First-principles data

When tetragonal YNbO4 (I41/a) (+1.5% uniaxial strain along [001]) is calculated with HSE06, the computed electronic band gap is 5.48 eV. Measurements on unstrained YNbO4 (C2/c) find an optical gap of 4.3 eV (luminescence excitation spectrum).
When rhombohedral SnGe$_{2}$C (#160) (under biaxial strain of -1% in the (0001) plane) is calculated with LDA, the computed electronic band gap is 0.00 eV.
We ran LDA on orthorhombic ScPtNiZn (#22) and found that its computed electronic band gap is 0.00 eV.
When tetragonal TaVPd$_{2}$Si$_{4}$ (#123) is calculated with HSE06, the computed electronic band gap is 0.00 eV.
When orthorhombic In$_{3}$AlPSb$_{3}$ (#38) is calculated with HSE12s, the computed electronic band gap is 0.44 eV.
We ran HISS on rhombohedral cadmium cyanamide (#166) (+1.5% strain along [11-20], no Poisson relaxation) and found that its computed electronic band gap is 4.22 eV.
We ran r2SCAN on tetragonal Be$_{5}$Se$_{2}$Te$_{3}$ (#119) and found that its computed electronic band gap is 2.33 eV.
We ran HSE06+D3(BJ) on TiS2 (R-3m) and found that its computed electronic band gap is 0.52 eV. As measured, TiS2 (P-3m1) has a band gap of 0.3 eV (give or take 0.1, an indirect gap, at an unstated temperature, by angle-resolved photoemission, on a nearly stoichiometric sample).